Computed values

We ran r2SCAN on keatite (SiO2) in P43212 (+3.6% shear strain between [001] and [110]) and found that its calculated energy band gap is 6.27 eV. Measurements on unstrained SiO2 (amorphous, fused silica) find a band gap of 9.0 eV (298 K).

We ran rSCAN on a two-dimensional structure of NbMoTe<sub>4</sub> and found that its calculated energy band gap is 0.00 eV.

We ran DSH on Na2TeF6 in P-31m (P-31m order with 33% unlike pairs) (remark: doubtful: the k-mesh, or the interpolation on it, may be too coarse) and found that its calculated energy band gap is 5.64 eV.

When Hg2GeTe4 in I-4 (-3% biaxial strain in the (100) plane, other dimensions held) is calculated with HSE06, the calculated energy band gap is 0.78 eV. In experiments on unstrained Hg2GeTe4 (I-4), the band gap is 0.4 eV (polycrystal, Goldsmid-Sharp estimate from the measured Seebeck maximum).

We ran B3PW91 on CaS2 in C2/c and found that its calculated energy band gap is 2.75 eV.

When ZnAl4P4S in R3m is calculated with r2SCAN, the calculated energy band gap is 1.93 eV.

We ran r2SCAN+rVV10 on TeO<sub>2</sub> in C2/c, no. 15 ([100]–[010] shear strain: +3%) and found that its calculated energy band gap is 2.99 eV. In the lab, unstrained TeO2 (P41212) shows an optical gap of 3.5 eV.

When ordered In<sub>1.5</sub>Ga<sub>0.5</sub>NAs in Cm, no. 8 is calculated with HSE06, the calculated energy band gap is 0.00 eV.

When NiPtOCl2 in C2/c is calculated with TM, the calculated energy band gap is 0.56 eV.

When Au2Al3Zn in Pn-3m is calculated with HSE12s, the calculated energy band gap is 0.00 eV.

When Ti in P6/mmm, no. 191 ([11-20]–[1-100] shear strain: +2.4%) is calculated with HSEsol, the calculated energy band gap is 0.00 eV. Experiment gives unstrained Ti (P63/mmc) a band gap of 0 eV (a metal, no gap).

We ran rev-vdW-DF2 on Nb (+1.6% isotropic strain within the (110) plane) and found that its calculated energy band gap is 0.00 eV. In experiments on unstrained Nb (Im-3m), the band gap is 0 eV (a metal, no gap).